SrRuO3 in P4/mmm
functional: DFT (r2SCAN)
net spin moment: 0.0 μ_B/atom
measured: SrRuO3 (GdFeO3-type orthorhombic perovskite, Pnma): saturation moment per atom = 0.32 μB (approximate)

IrNi7Si8 in Cm, (001) biaxial strain, ε = +1%
functional: DFT (PBEsol)
unit-cell parameter a: 10.46 angstrom
b: 6.720 angstrom
length of lattice vector c: 5.593 angstrom
crystallographic density Dx: 6.993 g/cm³
⟨dNN⟩: 2.290 angstrom
d_min(Ir–first shell): 2.350 angstrom

NaW3O9 in P6/mmm
functional: DFT (PBE)
unit-cell parameter a: 7.454 angstrom
length of lattice vector c: 3.845 angstrom
crystallographic density Dx: 6.448 g/cm³
⟨dNN⟩: 1.988 angstrom

TiGeSi in P2
functional: DFT (PBE)
unit-cell parameter a: 4.931 angstrom
b: 8.466 angstrom
length of lattice vector c: 5.002 angstrom
crystallographic density Dx: 5.430 g/cm³
⟨dNN⟩: 2.595 angstrom
cell angle beta (conventional cell): 119.5 degrees

Na4Au2SbAs in Amm2, ε_biax = +1.5% in the (100) plane, all other strains zero
functional: DFT (PBE)
calculated minimum direct energy gap: 0.355 eV

Sb2Te3 (antimony tritelluride) in Pnma, (100) biaxial strain, ε = +1%
functional: DFT (LDA)
atomic volume: 32 A^3/atom
measured: unstrained Sb2Te3 (R-3m): volume = 31.97 Å³/atom (302 K, diffraction)

Pt3Cu2Hg3 in P4mm, (001) biaxial strain, ε = +1%
functional: DFT (PBEsol)
unit-cell parameter a: 4.099 angstrom
length of lattice vector c: 7.758 angstrom
crystallographic density Dx: 16.74 g/cm³
⟨dNN⟩: 2.716 angstrom
d_min(Hg–first shell): 2.798 angstrom
maximum distance from Hg to its first-shell neighbors: 3.118 angstrom

RbOs2S6 in Fd-3m
functional: r²SCAN+rVV10
calculated band gap: 0.0 eV

Ba3Mg2CdB3O9F3 in R3
functional: SevenNet-0 (machine-learned potential)
remark: without LO-TO splitting
highest optical phonon frequency at Γ: 1241 cm⁻¹

SrCaTi2O6 in I-42m
functional: rigid-ion Morse (force field)
atomic volume: 12 A^3/atom

Sr3HfTi2O9 in Cmmm, P = 2 GPa
functional: DFT (LDA)
unit-cell parameter a: 5.529 angstrom
b: 16.59 angstrom
length of lattice vector c: 3.937 angstrom
crystallographic density Dx: 6.261 g/cm³
⟨dNN⟩: 2.079 angstrom

stishovite (silicon dioxide) in P4_2/mnm, +3% strain applied along the [110] axis
functional: DFT (PBEsol)
lowest ω_opt(Γ) (< 0 if imaginary): 222.3 cm⁻¹
ε∞ (isotropic average): 3.486
measured: unstrained SiO2 (amorphous): electronic permittivity = 2.13

Pb2SnTiO6 in P4mm
functional: mBJ
calculated minimum direct energy gap: 3.415 eV

HfTa3 in Cmmm
functional: DFT (PBEsol)
unit-cell parameter a: 3.298 angstrom
b: 4.732 angstrom
length of lattice vector c: 9.466 angstrom
crystallographic density Dx: 16.22 g/cm³
⟨dNN⟩: 2.822 angstrom
d_min(Ta–first shell): 2.801 angstrom

RhAgCuAl in F-43m
functional: MS2
ΔEf: -0.2 eV per atom

CaMg14W in P-6m2
functional: DFT (r2SCAN)
DOS near EF (about ±0.4 eV): 0.570 states/eV per atom

La2SnO4 in I4/mmm
functional: vdW-DF2
remark: doubtful: it includes the strain energy of another functional's geometry
ΔEf: -2.5 eV per atom

Cs2AuInCl6 in P4/mmm
functional: DFT (PBEsol)
atomic volume: 28 A^3/atom

Li3BIn in Pm-3m
functional: MACE-MPA-0 (machine-learned potential)
ΔEf: 0.3 eV per atom

4H-SiC in P63mc, started as P63mc (form 2)
functional: PET-OMat-S (machine-learned potential)
remark: doubtful: it includes the strain energy of another functional's geometry
total energy with respect to the P3m1 structure: -780.0 meV per atom

Ga2AlSb3 in P3m1
functional: SevenNet-l3i5 (machine-learned potential)
atomic volume: 30 A^3/atom

wurtzite gallium(III) arsenide, -2.4% strain applied along the [1-100] axis
functional: Tersoff (force field)
energy difference ΔE with respect to the unstrained lattice: 4.233 meV per atom
uniaxial tensile stress (negative in compression): -2.502 GPa

SnP3 in R-3m, at 8 GPa
functional: DFT (r2SCAN)
DOS near EF (about ±0.2 eV): 0.199 states/eV per atom

wurtzite MgSe in P63mc
functional: SevenNet-0 (machine-learned potential)
remark: without LO-TO splitting
highest optical phonon frequency at Γ: 281 cm⁻¹

defect chalcopyrite CdGa2Se4 in I-4
functional: MACE-MPA-0 (machine-learned potential)
bulk modulus K: 32 GPa
measured: bulk modulus = 42 GPa (defect chalcopyrite, high-pressure X-ray diffraction)

LuTaO4 in Pmn21
functional: SevenNet-l3i5 (machine-learned potential)
bulk modulus K: 106 GPa

MgCo2Sn2S2 in C2/m, (001) biaxial strain, ε = -1.5%
functional: DFT (PBE)
unit-cell parameter a: 9.276 angstrom
b: 5.590 angstrom
length of lattice vector c: 5.596 angstrom
crystallographic density Dx: 6.056 g/cm³
⟨dNN⟩: 2.405 angstrom
d_min(Sn–first shell): 2.708 angstrom

EuPbTe2 in R-3m, +1.6% strain applied along the [0001] axis
functional: PET-OMat-S (machine-learned potential)
atomic volume: 36 A^3/atom

Cu3Se2Te in P3m1, (0001) biaxial strain, ε = +3%
functional: PET-OMat-S (machine-learned potential)
energy difference ΔE with respect to the unstrained lattice: 13.24 meV per atom
average in-plane stress (tensile positive): 3.256 GPa

WSSe, 2D form
functional: DFT (PBEsol)
remark: doubtful
conduction band minimum below the vacuum level: 3.3 eV

Ru6PbGe in P-6m2
functional: SevenNet-l3i5 (machine-learned potential)
lowest ω_opt(Γ) (< 0 if imaginary): -71.15 cm⁻¹

BaCaZr2O6 in P4/mmm
functional: DFT (LDA)
calculated minimum direct energy gap: 3.427 eV